Formula; Symmetry; System; Functional; Remark; Result; experiment
Pb7SnSe8; P4/mmm, tetragonal; -; PBEsol; -; lowest optical-branch frequency at the BZ center (negative for an imaginary mode) -27.37 1/cm; -
In3AlAs2Sb2; P3m1; at 4 GPa; HISS+SOC; -; calculated smallest direct gap 0.376 eV; -
CaSn2Pb2S5; Imm2, orthorhombic; -; HISS; -; calculated band gap 0.86 eV; -
ordered Ga0.4Al0.6P; R3m, rhombohedral; at 2 GPa; r²SCAN; -; average volume per atom 20.0 Å³ per atom; -
TiNbMoCu; F-43m, cubic; +0.5% biaxial strain in the (001) plane; PET-MAD-S 1.6 (machine-learned potential); -; "strain energy 0.439 meV/atom; average in-plane normal stress (+ tensile, − compressive) 0.827 GPa"; -
TaW3Nb2; Cmm2, orthorhombic; on the lattice of TaW3Mo2; r²SCAN; -; electron-phonon resistivity at 300 K 10.1 μΩ cm; -
Ba4Au2CuAgAs4; Imm2, orthorhombic; -; PBEsol; -; ΔEf -0.86 eV atom⁻¹; -
PdGaAl; F-43m; -; LDA; without LO-TO splitting; maximum zone-center phonon frequency (no LO-TO splitting) 260 1/cm; -
IrCu2Al; F-43m, cubic; -; vdW-DF3-opt1; without LO-TO splitting; maximum zone-center phonon frequency (no LO-TO splitting) 307 1/cm; -
Fe2GaB2; Cmmm, orthorhombic; -; LDA; doubtful: it includes the strain energy of another functional's geometry; ΔEf -0.32 eV atom⁻¹; -
Ta2Ir; I4/mmm, tetragonal; on the lattice of Zr2Ir; r²SCAN; -; "mean nearest-neighbour distance 2.894 Å; mean distance between the tantalum site and the 14 closest atoms 3.129 Å"; -
rutile SnO2; -; +3% biaxial strain in the (100) plane, other dimensions held; PET-OMAD-S+D3(BJ) (machine-learned potential); without LO-TO splitting; maximum zone-center phonon frequency (no LO-TO splitting) 673 1/cm; unstrained SnO2 (rutile, P42/mnm): highest zone-centre phonon = 779.5 cm⁻¹ (powder, 80 K, Raman spectroscopy)